Calculated properties

halite (NaCl) by PET-OMAD-S (machine-learned potential) → longitudinal wave velocity of the polycrystalline aggregate 4.558 km/s, isotropic aggregate V_S 2.641 km/s, Debye temperature from elastic constants 311.1 K [lab value: longitudinal speed of sound 4780 m/s, transverse speed of sound 2.65 km/s (halite), Debye temperature 281 K (298 K, calorimetric, room temperature fit)]
NaCl-type SnS by RPBE → longitudinal wave velocity of the polycrystalline aggregate 4.289 km/s, isotropic aggregate V_S 2.473 km/s, Debye temperature from elastic constants 276.1 K [lab value: SnS (Pnma): longitudinal speed of sound 3715 m/s (ultrasonic pulse echo), transverse speed of sound 1701 m/s (ultrasonic pulse echo); SnS (orthorhombic, Pnma): Debye temperature 270 K (80 K)]
antifluorite Mg2Sn by PBEsol → longitudinal wave velocity of the polycrystalline aggregate 4.748 km/s, isotropic aggregate V_S 2.779 km/s, Debye temperature from elastic constants 311.9 K [lab value: Debye temperature 340 K (from elastic constants, from measured elastic constants)]
CoSi [#198], in the RhSi lattice by PET-OMat-S (machine-learned potential) → longitudinal wave velocity of the polycrystalline aggregate 4.278 km/s, isotropic aggregate V_S 2.976 km/s, Debye temperature from elastic constants 408.2 K [lab value: unstrained CoSi (P213): Debye temperature 510 K (calorimetric)]